V$_2$NbN$_3$ (P$\bar{6}$)
functional: PET-OMAD-S (machine-learned potential)
V/N: 9.9 Å3/atom

AlN (Pa$\bar{3}$)
functional: PBEsol
calculated bandgap: 2.33 eV
experimental value: AlN (phase not stated): band gap 6.3 eV (5 K)

TiNb$_2$TaC$_4$ (P2/m), -0.8% (010) biaxial strain
functional: PBE
V/N: 10.9 Å3/atom

cubic perovskite RbMgF3 (Pm-3m)
functional: GW (G0W0@LDA)
calculated smallest direct gap: 11.25 eV

La$_2$YScO$_6$ (P3m1)
functional: PBEsol
remark: without LO-TO splitting
top zone-centre optical mode: 593 cm⁻¹

Mo3Sb7 (Im-3m), +0.5% uniaxial strain along [111]
functional: PBEsol
density of electronic states g(E) within roughly 0.4 eV on either side of the Fermi level: 0.839 states/eV per atom
strain energy per atom: 0.279 meV/atom
uniaxial stress (+ tensile, − compressive): 0.865 GPa

InCu$_3$O$_2$ (R$\bar{3}$m), +3.6% (0001) biaxial strain
functional: PBEsol
strain component in the direction normal to (0001): -4.807 %

LaLuGeI$_2$, sheet
functional: PBE
average electron effective mass: 0.26 mₑ

CuMg$_4$P$_3$ (P$\bar{6}$m2), under an applied pressure of 1 GPa
functional: PBEsol
V/N: 18.1 Å3/atom

Na$_2$ZnBr$_4$ (Pnma), +1.6% (001) biaxial strain
functional: PBEsol
longest Na–neighbour distance in the first coordination sphere: 3.020 Å
strain component in the direction normal to (001): -1.182 %

PbLi2Sn (Fm-3m), +4.5% shear strain between [110] and [001]
functional: MACE-MPA-0 (machine-learned potential)
remark: without LO-TO splitting
top zone-centre optical mode: 272 cm⁻¹

Ca$_2$TiSnO$_6$ (Fm$\bar{3}$m)
functional: MACE-MPA-0 (machine-learned potential)
remark: without LO-TO splitting
top zone-centre optical mode: 834 cm⁻¹

Y$_2$CrB$_6$C$_4$ (Pbam)
functional: PBE
enthalpy of formation: -0.01 eV atom⁻¹

NiCuSn$_2$ (Pmma)
functional: PBEsol
calculated bandgap: 0.00 eV

wurtzite GaAs
functional: PBEsol
elastic stiffness c33: 152.9 GPa
elastic stiffness c44: 34.54 GPa

GeWO$_5$ (Amm2)
functional: PBE
enthalpy of formation: -1.70 eV atom⁻¹

Y2Sc2AlInSb6 (P2/m)
functional: LAK
density of electronic states g(E) within roughly 0.4 eV on either side of the Fermi level: 0.352 states/eV per atom

Hg5S4Se (I-4m2)
functional: PET-MAD-S 1.6 (machine-learned potential)
bulk modulus K: 52 GPa

Pt$_2$Co$_3$Si$_{10}$ (R$\bar{3}$m)
functional: r2SCAN
V/N: 13.8 Å3/atom

KAgAlF$_5$ (Pmmm), shear strain of +3.38% between the [001] and [100] directions
functional: PBE+D3
calculated smallest direct gap: 3.268 eV

C, sheet, in-plane strain: +2%, biaxial
functional: LDA
calculated bandgap: 0.00 eV

MgCo6P4 (P-6m2), +1% uniaxial strain along [0001]
functional: r2SCAN
lattice parameter a: 6.480 Å
lattice constant c: 3.370 Å
ρ: 6.800 g/cm^3
mean nearest-neighbour distance: 2.248 Å
shortest Mg–neighbor distance in the first coordination shell: 2.683 Å
longest Mg–neighbour distance in the first coordination sphere: 2.804 Å
experimental value: unstrained MgCo6P4 (P-6m2): a = 6.609, c = 3.38 Å (diffraction)

Cd$_3$ZnS$_4$ (P$\bar{4}$3m), +1% (001) biaxial strain
functional: PET-OMat-S (machine-learned potential)
strain energy per atom: 0.893 meV/atom
average in-plane stress (tensile positive): 0.577 GPa

NbWS$_2$Se$_2$, sheet, in-plane strain: +1.5%, biaxial
functional: RPBE
density of electronic states g(E) within roughly 0.2 eV on either side of the Fermi level: 0.484 states/eV per atom

InAl$_2$AsBi$_2$ (Cm)
functional: PBE
V/N: 31.6 Å3/atom

bcc W, -1% (110) biaxial strain
functional: SevenNet-l3i5 (machine-learned potential)
V/N: 16.1 Å3/atom
experimental value: unstrained W (Im-3m): volume 15.85 Å³/atom (298 K, diffraction)

4H-Ge (P63/mmc), -1% biaxial strain in the (0001) plane
functional: GFN1-xTB (tight binding)
lowest zone-center optical phonon frequency (negative if imaginary): 40.61 cm⁻¹

SnSi$_5$C$_4$Ge$_2$ (Cm), +2.25% (010) biaxial strain
functional: r2SCAN
density of electronic states g(E) within roughly 0.4 eV on either side of the Fermi level: 0.106 states/eV per atom
average in-plane stress (tensile positive): 6.542 GPa

defect chalcopyrite ZnIn$_2$Te$_4$
functional: LDA
m$_h$* (harmonic average over directions): 0.154 mₑ

TiCoSi (P$\bar{6}$2m)
functional: PBEsol
density of electronic states g(E) within roughly 0.2 eV on either side of the Fermi level: 0.727 states/eV per atom

Ca6HfO8 (Fm-3m)
functional: PBEsol
enthalpy of formation: -3.21 eV atom⁻¹

FeCo$_2$NiB$_2$ (Cm), +2% (001) biaxial strain
functional: PET-OMat-S (machine-learned potential)
V/N: 9.0 Å3/atom